Simulation summary

* orthorhombic lanthanum scandate in Pnma, orthorhombic: PBE+D3 calculated minimum direct band gap 3.95 eV [observed: band gap 6.0 eV (onset of optical conductivity)]
* Cs₂Hg₃S₄ in Ibam, orthorhombic, after r2SCAN+rVV10 structural relaxation: r2SCAN0 calculated minimum direct band gap 3.83 eV [observed: band gap 2.81 eV (direct)]
* KInS2 in C2/c: r2SCANh calculated minimum direct band gap 3.29 eV
* green phase BaSm₂CuO₅: HSE (remark: 4f levels left out) calculated minimum direct band gap 3.75 eV
* CsB₃O₅ (cesium triborate) in P2₁2₁2₁, orthorhombic: HSE06+D3 calculated minimum direct band gap 7.37 eV [observed: optical gap 7.42 eV (absorption edge)]
* spinel Sn3N4 in Fd-3m, on the r2SCAN structure: evGW0 calculated minimum direct band gap 1.66 eV [observed: band gap 1.55 eV (γ, spinel)]
* HoNiSb in F-43m: MS2 (remark: 4f levels left out) calculated minimum direct band gap 1.31 eV
* CrCl2 in Pnnm: GGA-PBE calculated minimum direct band gap 1.34 eV
* LiZnN (lithium zinc nitride) in F4̄3m, cubic, at the r²SCAN equilibrium geometry: an optimally tuned hybrid with spin-orbit coupling calculated minimum direct band gap 1.97 eV [observed: band gap 1.91 eV (at an unstated temperature)]
* perovskite potassium nickel trifluoride: PBE0 calculated minimum direct band gap 7.00 eV [observed: band gap 6.2 eV (cubic perovskite, approximate value)]
* trigonal Te in P3121: HSE06, corrected for spin-orbit coupling calculated minimum direct band gap 0.82 eV [observed: band gap 0.33 eV]
* layered perovskite lanthanum dititanate in P2₁, monoclinic: HSE calculated minimum direct band gap 4.59 eV [observed: band gap 3.8 eV (monoclinic perovskite)]
* rock-salt barium telluride in Fm3̄m, cubic, after r2SCAN+rVV10 structural relaxation: HSE calculated minimum direct band gap 2.71 eV
* RbSc(SeO₃)₂ in P6₃mc, hexagonal, at the r²SCAN equilibrium geometry: CAM-B3LYP calculated minimum direct band gap 9.15 eV [observed: optical gap 4.9 eV (298 K, UV-vis diffuse reflectance)]
* Ba₃Cr₂O₈ (barium chromate(V)) in R3̄m, rhombohedral: r2SCAN+rVV10 calculated minimum direct band gap 0.16 eV
* Tl2SnS3 in C2/m: SCAN calculated minimum direct band gap 1.19 eV [observed: band gap 1.44 eV (monoclinic)]